First-principles data

compound, symmetry, system, observed, method, remark, result
Ca6Ge2O, #14, copper in an interstitial position (Cu_i), -, "r²SCAN, against HSE06's band edges", -, "defect's donor level, below the conduction-band bottom 0.22 eV; defect's acceptor level, above the valence-band top 0.67 eV; defect's deepest level, from the nearer band edge 0.22 eV"
IPb2Sb, #166, thallium in an interstitial position (Tl_i), -, "the study of a defect (r²SCAN+rVV10, against HSE06's band edges)", -, "defect's formation energy in mid-gap, under the growth that favours it 1.73 eV; interstitial's formation energy in mid-gap, from its element 1.50 eV"
Au4In2La(101) slab, #139, -, -, DFT (r2SCAN), -, surface energy 0.71 J/m2
Ca8Ge7AsO24, P-1, -, -, r²SCANh, -, magnetic moment 0.03 μB/atom
Mg2MnNb2O8, #15, -, -, r²SCAN+U, -, formation energy -2.93 eV/atom
CuHfKS3, #63, -, "band gap 1.7 eV (powder, diffuse reflectance), optical gap 1.7 eV (roughly, at an unstated temperature, by diffuse reflectance, on a powder)", hybrid DFT (HSE06), -, calculated least direct gap 1.68 eV; calculated band gap with spin-orbit coupling 1.62 eV
AuN40Si29, #1, -, -, DFT (r2SCAN), -, density 3.55 g/cm³; energy above competing phases 107 meV/atom; cohesive energy 5.85 eV/atom
Gd2NiO6Pt(100) slab, #14, -, -, DFT (r2SCAN), -, surface energy 1.64 J/m2
La4Ir6O19, I23, -, -, DFT (r2SCAN), -, volume 12.8 Å³/atom
Co4GaGe3(11-20) slab, #146, -, -, DFT (r2SCAN), -, adsorption energy of O by r2SCAN 0.238 eV
MnCo5Al4, P4/mmm, -, -, DFT (r2SCAN), the magnetic order is undecided, largest atomic moment 3.16 μB; magnetisation 0.49 T; size of the spin polarisation at Fermi level 41 %; lead of parallel spins over the best other order 0.0 meV per magnetic atom
zinc-blende GeSi, F-43m, (311) surface, -, r²SCAN+rVV10, may be polar, surface energy 1.66 J/m2
LaNi5Si3, Cmcm, -, -, DFT (r2SCAN), -, density 6.84 g/cm³; energy above competing phases -51 meV/atom; cohesive energy 5.28 eV/atom; states at Fermi level 0.42 per eV per atom
CdMgS4Zn2, #121, -, -, r²SCAN+rVV10, -, density 3.83 g/cm³; energy above competing phases 32 meV/atom; cohesive energy 3.43 eV/atom
B2 IrSc, -, -, -, DFT (r2SCAN), -, mean energy of a set of vacancies 2.03 eV
GeSi2Ti5(001) slab, #140, -, -, DFT (r2SCAN), -, surface energy 2.01 J/m2
Hf3O8Sn(11-1) slab, #3, -, -, DFT (r2SCAN), -, surface energy 1.53 J/m2
AgBeZr, #63, -, -, DFT (r2SCAN), -, shear modulus 60 GPa; Young's modulus 155 GPa
alpha-hafnium oxide phosphate, -, -, -, r²SCAN+rVV10, -, density 5.61 g/cm³; energy above competing phases -27 meV/atom; cohesive energy 6.70 eV/atom
GaGe2Ir2(0001) slab, #164, -, -, DFT (r2SCAN), -, work function 4.75 eV
Ir2NaO24Sr7Ti6, #1, -, -, hybrid DFT (HSE06), -, calculated band gap 0.79 eV
LaPO4, P21/c, -, "density 5.08 g/cm³ (monazite, calculated from cell)", DFT (r2SCAN), -, density 5.03 g/cm³; energy above competing phases -179 meV/atom; cohesive energy 6.41 eV/atom
TaTc2Zr, #225, -, -, DFT (r2SCAN), -, shear modulus 99 GPa; Young's modulus 258 GPa
CuTbZn2, #63, -, -, DFT (r2SCAN), -, volume 17.2 Å³/atom